We ran DFT (r2SCAN) on MgPbPAs (I212121) and found that its cell volume per atom is 27.8 Å^3/atom.
When HfZrCu$_2$ (P4mm) is calculated with vdW-DF3-opt2, the electronic density of states near the Fermi level (within about 0.2 eV) is 0.565 states/eV per atom and the average Fermi velocity is 4.762 10⁵ m/s.
We ran PBEsol+SOC on Mn4Ru2Al3Ga3 (I4/mmm) and found that its net spin moment is 0.88 μ_B/atom.
We ran EAM (force field) on Cu2Ta3 (P-3m1) and found that its elastic stiffness c11 is 125.0 GPa, its elastic stiffness c12 is 164.9 GPa, its elastic stiffness c13 is 88.36 GPa, its elastic stiffness c33 is 191.2 GPa and its elastic stiffness c44 is 3.77 GPa.
We ran PET-OMat-S (machine-learned potential) on CrGa (Cmcm) (remark: doubtful: it relaxed to a cell whose proportions differ from the given one's by over 8%) and found that its cell volume per atom is 14.2 Å^3/atom. Measurements on CrGa (R-3m) find a volume of 13.78 Å³/atom (diffraction).
When As (R$\bar{3}$m) is calculated with r2SCAN+D3(BJ), the ω$_{max}$(Γ) of the simulation cell is 350.3 1/cm.
When Ba4RhAsBrCl (P2/m) is calculated with PBEsol0, the calculated VBM–CBM gap is 1.89 eV.
We ran HISS on SnGe5 (P-4m2) and found that its cell volume per atom is 24.3 Å^3/atom.
When Al$_2$SiO$_5$ (Cmcm) is calculated with DFT (r2SCAN), the cell volume per atom is 9.2 Å^3/atom. Experimentally, Al2SiO5 (P-1) has a volume of 9.17 Å³/atom (298 K, diffraction).
We ran hybrid DFT (HSE06) on Ga$_4$AlSb$_4$As (I$\bar{4}$m2) and found that its elastic stiffness c13 is 39.74 GPa, its elastic stiffness c33 is 90.58 GPa, its elastic stiffness c44 is 44.65 GPa, its Poisson's ratio (Voigt–Reuss–Hill average) is 0.238, its estimated Vickers hardness (empirical correlation) is 5.460 GPa and its longitudinal sound velocity v$_l$ (polycrystalline) is 4.501 km/s.
When Sr$_2$Hg$_2$PAs (P$\bar{6}$m2) is calculated with DFT (PBEsol), the cell volume per atom is 25.4 Å^3/atom.
When Ga$_4$SnGe$_3$Se$_4$ (Cm) is calculated with HISS (remark: doubtful: the gap is so narrow that the bands may be inverted), the hole effective mass (harmonic mean over directions) is 0.164 m₀.
We ran hybrid DFT (HSE06) on RbZnP (P6$_3$/mmc) and found that its calculated lowest direct band-gap energy E$_{dir}$ is 1.450 eV.
We ran hybrid DFT (HSE06) on CaAlAs (I4/mmm) and found that its lowest optical phonon frequency at Γ (imaginary shown as negative) is 25.81 1/cm.
We ran hybrid DFT (HSE06) on Sr$_2$HfO$_4$ (Pbam) and found that its maximum distance from O to its first-shell neighbors is 2.164 Å.
When Na$_2$Cd$_2$SSe$_2$ (C2/m) is calculated with DFT (PBEsol) (remark: without LO-TO splitting), the maximum zone-center phonon frequency (no LO-TO splitting) is 321 1/cm.
We ran DFT (r2SCAN) on RuGe (P6/mmm) (remark: without LO-TO splitting) and found that its maximum zone-center phonon frequency (no LO-TO splitting) is 305 1/cm.
We ran hybrid DFT (HSE06) on MgPt$_2$Ga (P4/mmm) and found that its enthalpy of formation is -0.92 eV/atom.
When RbLaO$_2$ (R$\bar{3}$m) is calculated with optB88-vdW, the cell volume per atom is 19.8 Å^3/atom. As measured, RbLaO2 (R-3m) has a volume of 19.82 Å³/atom (diffraction).
We ran PET-OMat-S (machine-learned potential) on Cd$_4$Zn$_2$Se$_5$Te (P3m1) (at 1.5 GPa) and found that its cell volume per atom is 27.9 Å^3/atom.
When BaCaAu$_2$Zn$_2$ (P$\bar{3}$m1) is calculated with DFT (PBEsol), the lowest optical phonon frequency at Γ (imaginary shown as negative) is 56.82 1/cm.
We ran DFT (r2SCAN) on FrCsAgInCl$_6$ (F$\bar{4}$3m) and found that its cell volume per atom is 29.4 Å^3/atom.
We ran DFT (PBEsol) on Li$_2$AlF$_6$ (P$\bar{3}$m1) and found that its electronic density of states near the Fermi level (within about 0.2 eV) is 1.456 states/eV per atom, its elastic stiffness c11 is 52.27 GPa, its elastic stiffness c12 is 31.34 GPa, its elastic stiffness c13 is -0.73 GPa, its elastic stiffness c33 is 0.67 GPa and its elastic stiffness c44 is -0.60 GPa.
When Zr$_2$MoB$_6$ (P6/mmm) is calculated with SevenNet-0 (machine-learned potential), the elastic stiffness c44 is 94.91 GPa, the Poisson's ratio (Voigt–Reuss–Hill average) is 0.328, the longitudinal sound velocity v$_l$ (polycrystalline) is 7.690 km/s, the polycrystalline shear wave velocity is 3.891 km/s and the θ$_D$ from elastic constants is 606.6 K.
We ran PET-OMat-S (machine-learned potential) on zinc-blende GaN (+1.5% uniaxial strain parallel to [111]) and found that its strain energy is 2.608 meV per atom and its uniaxial tensile stress (negative in compression) is 4.883 GPa.
When Zr$_2$AgAl (P4/mmm) is calculated with WC, the cell volume per atom is 18.8 Å^3/atom.
When kesterite Cu$_2$ZnSnSe$_4$ (+4.5% [110]/[001] shear strain) is calculated with DFT (r2SCAN), the lowest optical phonon frequency at Γ (imaginary shown as negative) is 60.73 1/cm.
When Sr$_2$ZrFeO$_6$ (Fm$\bar{3}$m) is calculated with r2SCAN+rVV10 (remark: doubtful: the run may have ended in a false, metastable or unconverged electronic or spin state), the electronic density of states near the Fermi level (within about 0.2 eV) is 0.418 states/eV per atom, the electron spin polarization in an energy window around E$_F$ is -99.35 % and the highest spin magnetic moment among all atomic sites is 1.792 μ_B.
When SbN$_9$ (R$\bar{3}$) (at 6 GPa) is calculated with HSE06+D3(BJ), the calculated lowest direct band-gap energy E$_{dir}$ is 3.093 eV.
We ran DFT (r2SCAN) on AgAlO2 (I-42d) and found that its theoretical density is 5.473 g/cm³, its mean nearest-neighbor separation is 1.920 Å, its lattice constant a is 4.980 Å, its unit cell dimension c is 8.164 Å and its shortest distance between silver and a neighbouring atom is 2.400 Å.
We ran DFT (r2SCAN) on SrHf2Pt2 (I4/mmm) and found that its electronic density of states near the Fermi level (within about 0.2 eV) is 0.555 states/eV per atom, its intraband plasma frequency ω$_p$ (isotropic average) is 3.381 eV, its Drude ħω_p (ab-plane component) is 3.538 eV, its c-axis Drude plasma frequency is 3.040 eV, its direction-averaged ρλ is 19.73 10⁻¹⁶ Ω m² and its in-plane ρλ product is 18.34 10⁻¹⁶ Ω m².
When CsKBe$_2$Br$_6$ (Cm) ((100)-plane biaxial strain: -1.5%) is calculated with DFT (PBEsol) (remark: without LO-TO splitting), the maximum zone-center phonon frequency (no LO-TO splitting) is 548 1/cm.